2H-AgGaO2 in P63/mmc
functional: PET-OMat-S (machine-learned potential)
total energy with respect to the I-42d structure: -74.60 meV atom⁻¹

Cd3In2O8Si in Cm, monoclinic
functional: DFT (PBE)
ΔEf: -1.32 eV/atom

MnFeSe2 in P-4m2
functional: DFT-LDA
remark: doubtful
mean atomic volume: 17.1 A^3/atom

Al2As3Ga in P3m1, trigonal
functional: DFT (PBEsol)
mh* (harmonic average over directions): 0.165 m₀

Be3O3SeZn in Pm, monoclinic
functional: SevenNet-0 (machine-learned potential)
mean atomic volume: 11.5 A^3/atom

B1-MoN
functional: DFT-LDA
computed band gap Eg: 0.00 eV
expt.: band gap 0 eV (B1, a metal, no gap)

CaLa2O6Ti in P21/c, monoclinic, [010] axis strained uniaxially by +0.75%
functional: MACE-MPA-0 (machine-learned potential)
strain energy per atom: 0.361 meV atom⁻¹
stress along the uniaxial loading direction (positive for tension): 1.120 GPa

NbO6Sr2Ti in P4/mmm, tetragonal
functional: SevenNet-l3i5 (machine-learned potential)
Hill shear modulus: 81.06 GPa
E_VRH: 208.6 GPa
c11: 308.7 GPa
c12: 95.08 GPa
c13: 91.64 GPa
c33: 294.3 GPa

dhcp Al, initial structure: P63/mmc
functional: r2SCAN meta-GGA
mean atomic volume: 15.9 A^3/atom
expt.: Al (Fm-3m): volume 16.41 Å³/atom (diffraction)

Hf2Zr2VN5 in R-3m
functional: PET-OMat-S (machine-learned potential)
ΔEf: -1.65 eV/atom

ZnI2O6 in P21, +1.5% biaxial strain in the (001) plane
functional: AM05
remark: doubtful: it relaxed to a cell whose proportions differ from the given one's by over 8%
computed band gap Eg: 2.12 eV
expt.: unstrained ZnI2O6 (P21): band gap 3.9 eV (powder, optical absorption edge)

MgCrO2 in R-3m
functional: DFT (PBEsol)
remark: not the ground state
ΔEf: -1.89 eV/atom

cubic Ca3Cl3P
functional: DFT (PBE)
remark: without LO-TO splitting
top zone-centre optical mode: 260 1/cm

C2SiTa3 in P63/mmc, hexagonal
functional: DFT (PBEsol)
ΔEf: -0.62 eV/atom

CSi in Imm2, orthorhombic
functional: HSE06 hybrid DFT
computed band gap Eg: 1.25 eV
expt.: CSi (phase not stated): band gap 2.3 eV (298 K, one of two polymorphs)

Mg2PbSi in P63/mmc
functional: r2SCAN meta-GGA
mean atomic volume: 24.6 A^3/atom

ordered GaTe0.25Se0.5S0.25 in P3m1, trigonal, (0001) plane strained biaxially by -1.2%
functional: RPBE+D3
strain energy per atom: 2.533 meV atom⁻¹
avg. in-plane stress (+ = tension): -1.269 GPa

BaCaMg4P4 in P2/m
functional: GLLB-SC
computed smallest valence-to-conduction band gap at the same k-point: 2.655 eV

CuF6FeZn in P42nm, tetragonal
functional: r2SCAN meta-GGA
net spin moment: 0.56 μB/atom

ordered Sc0.5In0.5ZrN2 in Cmmm, orthorhombic
functional: WC
N(E) within ~0.2 eV of EF: 0.238 states/eV per atom

CoCu2Ni in Pmm2, orthorhombic, [001] axis strained uniaxially by +1%
functional: PET-OMat-S (machine-learned potential)
strain energy per atom: 0.714 meV atom⁻¹
stress along the uniaxial loading direction (positive for tension): 2.010 GPa

AsBaNiO6Sr in F-43m, cubic, [001] axis strained uniaxially by +2%
functional: DFT (PBEsol)
crystallographic density Dx: 6.465 g/cc
avg. NN distance rNN: 2.066 Å
shortest Ni–neighbor distance in the first coordination shell: 1.957 Å
longest Ni–neighbour distance in the first coordination sphere: 2.039 Å
mean lateral strain ε_lat: -0.554 %

Cl8Li6Mn in Fm-3m, cubic
functional: r2SCAN meta-GGA
Hill shear modulus: 20.36 GPa
E_VRH: 50.17 GPa
c11: 54.42 GPa
c12: 19.61 GPa
c44: 22.60 GPa
max. atomic spin moment ms: 4.416 Bohr magnetons

W2Mo3 in Fmmm
functional: r2SCAN meta-GGA
N(E) within ~0.2 eV of EF: 0.497 states/eV per atom